DFT results

With HSE, we obtain for CSi2Ge3 [Imm2] a formation energy per atom of 0.32 eV per atom.
With r²SCAN+rVV10, we obtain for ordered Ga0.75Al0.25P0.5Sb0.5 [Cmm2] a formation energy per atom of -0.30 eV per atom.
Calculations on Cs2Rb3KAt6 [Cm] with PET-MAD-S 1.6 (machine-learned potential) yield a formation energy per atom of -1.57 eV per atom.
Calculations on Au2SnSb (gold tin antimonide) [R-3m] with r²SCAN yield a formation energy per atom of -0.06 eV per atom.
With vdW-DF3-opt1, we obtain for RuIn2 intermetallic [P4/mmm] a formation energy per atom of -0.05 eV per atom.
With r²SCAN+D3(BJ)-ATM, we obtain for ordered AgAlSe1.5Te0.5 [C2] (remark: doubtful: it includes the strain energy of another functional's geometry) a formation energy per atom of -0.63 eV per atom.
With optB88-vdW, we obtain for Sn5GeSe6 [C2/m] (remark: doubtful: it includes the strain energy of another functional's geometry) a formation energy per atom of -0.45 eV per atom.
Calculations on Sn2BiSbS5 [R3m] with r²SCAN+rVV10 yield a formation energy per atom of -0.41 eV per atom.
Calculations on SrSnHgO2I2 [Cm] with PBEsol+D3(BJ) (remark: doubtful: it includes the strain energy of another functional's geometry) yield a formation energy per atom of -1.50 eV per atom.
Measurements on Ca3N2 (Ia-3) find a formation enthalpy of -439.3 kJ/mol (single crystal, 298 K). Calculations on Ca3N2 [R-3c] with MACE-MPA-0+D3(BJ) (machine-learned potential) yield a formation energy per atom of -0.95 eV per atom.
Calculations on RbNa2AuO2 [Pnnm] with GGA-PBEsol yield a formation energy per atom of -1.07 eV per atom.
Calculations on Cd3HgSb4As4 [R3m] with SOGGA yield a formation energy per atom of 0.10 eV per atom.
Calculations on MgTi2C (magnesium titanium carbide) [R3m] with HSE (remark: doubtful: it includes the strain energy of another functional's geometry) yield a formation energy per atom of -0.57 eV per atom.
With LDA, we obtain for BAl3P3Sb [Pmm2] a formation energy per atom of -0.20 eV per atom.
Calculations on Mg5ZnO6 (magnesium zinc oxide) [Amm2] with BLYP+D3(BJ) yield a formation energy per atom of -2.86 eV per atom.
With PBEsol+D3, we obtain for CaMgSb (calcium magnesium antimonide) [I4/mmm] a formation energy per atom of -0.79 eV per atom.
Calculations on CaCd2ZnTe4 [R3m] with r²SCAN+SOC yield a formation energy per atom of -0.78 eV per atom.
In the lab, La2O2S (P-3m1) shows a formation enthalpy of -1724 kJ/mol (powder, average of compiled experimental values). With BLYP, we obtain for La2O2S [Pnnm] (remark: doubtful: it includes the strain energy of another functional's geometry) a formation energy per atom of -3.17 eV per atom.
Calculations on Ag2Pb2S3 [C2/m] with GGA-PBEsol yield a formation energy per atom of -0.29 eV per atom.
With optB88-vdW, we obtain for Ti2Mo2CN [Imm2] a formation energy per atom of -0.75 eV per atom.
Calculations on HfVCS [P-6m2] with r²SCAN yield a formation energy per atom of -1.16 eV per atom.
With SevenNet-l3i5 (machine-learned potential), we obtain for CsLi2Sb (cesium lithium antimonide) [Fm-3m] a formation energy per atom of -0.34 eV per atom.
Calculations on Mn8B3C [P422] with GGA-PBEsol yield a formation energy per atom of -0.36 eV per atom.
With optB86b-vdW, we obtain for AgRhPt2Al4 intermetallic [P4mm] (remark: doubtful: it includes the strain energy of another functional's geometry) a formation energy per atom of -0.74 eV per atom.
Calculations on La2Zn3Ge (lanthanum zinc germanide) [Pmm2] with AM05 yield a formation energy per atom of -0.48 eV per atom.
Calculations on LaAgMgIn4 intermetallic [P4/mmm] with LDA yield a formation energy per atom of -0.33 eV per atom.
Calculations on NaTlS2 (sodium thallium sulfide) [P-6m2] with SCAN (remark: doubtful: it includes the strain energy of another functional's geometry) yield a formation energy per atom of -0.55 eV per atom.
With r²SCAN-L, we obtain for Ti4CN3 [P-3m1] a formation energy per atom of -1.52 eV per atom.
With GGA-PBEsol, we obtain for ScLa intermetallic [P-6m2] a formation energy per atom of 0.11 eV per atom.
Calculations on ordered NiGa0.5Al0.5 [P4/mmm] with PET-OMat-S (machine-learned potential) yield a formation energy per atom of -0.51 eV per atom.
Calculations on ZnAl2SeS3 [Cm] with r²SCAN+D3(BJ) (remark: doubtful: it includes the strain energy of another functional's geometry) yield a formation energy per atom of -1.18 eV per atom.
Calculations on ordered Mg0.2Hg0.8S0.2Te0.8 [I-4m2] with GGA-PBEsol yield a formation energy per atom of -0.27 eV per atom.